| compound | symmetry | system | functional | result | experimental value |
|---|---|---|---|---|---|
| elpasolite Rb$_{2}$KScF$_{6}$ | - | - | PBE | cell volume per atom 19.4 Å³ per atom | volume 18.34 Å³/atom (300 K, diffraction) |
| TlPb2CmTe4 | I4/mmm | compare: mixture | PBEsol against the same mixture | PBEsol decomposition energy ΔE$_{decomp}$ (compound minus competing-phase mixture) 39 meV atom⁻¹ | - |